cubic Ti<sub>6</sub>AuIn in Pm-3 by r2SCAN meta-GGA -> magnetic moment 0.0 Bohr magnetons per atom
orthorhombic Ba<sub>6</sub>RhPt<sub>2</sub> in Pnnm by linear response in r²SCAN -> λ<sub>ep</sub> 0.187
orthorhombic GeAs<sub>2</sub>O<sub>5</sub> in Pnma by r²SCAN+rVV10 -> crystal density 5.03 g/cm^3, formation energy ΔE<sub>cp</sub> relative to the most competing phases 253 meV per atom, cohesive energy 4.33 eV/atom
Mg4HgS5 in R3m, temperature: 300, mass of: Hg, mass: 24.3 by Boltzmann equation in the hybrid HSE06, with Hg's mass set to 24.3 -> average κ<sub>L</sub> at 300 K (HSE06 BTE, one element's mass modified) 13.57 W/m-K, lattice thermal conductivity along the most conductive direction at 300 K from the Boltzmann transport equation (HSE06, atomic mass of one element changed) 15.67 W/m-K, smallest principal value of the HSE06 BTE lattice thermal conductivity tensor at 300 K with the mass of one element artificially altered 9.35 W/m-K, ratio of maximum to minimum directional lattice thermal conductivity at 300 K from the Boltzmann transport equation with HSE06 and a modified atomic mass for one element 1.68, directionally averaged lattice thermal conductivity of the isotopically pure crystal at 300 K from the Boltzmann transport equation using HSE06, with an altered atomic mass for one element 13.99 W/m-K, average phonon linewidth-to-frequency ratio at 300 K from the HSE06 Boltzmann transport equation with the mass of one element altered 1.50 %
wurtz-stannite Ag<sub>2</sub>CdSiS<sub>4</sub> by HSE06 with spin-orbit coupling -> computed bandgap 2.2 eV; vs expt.: band gap = 2.56 eV (powder, diffuse reflectance)
Mn2Fe5Al in I4/mmm by time-dependent LDA -> main peak position of the TDDFT energy-loss function 22.7 eV
Hg3GeI2 in Cmce by r²SCAN+rVV10 -> average volume per atom 36 Å³ per atom
defect chalcopyrite HgIn<sub>2</sub>Te<sub>4</sub> by MPB, on r²SCAN+rVV10 with the gap of HSE06 -> short-wavelength limit of anomalous group-velocity dispersion in a waveguide 1151 nm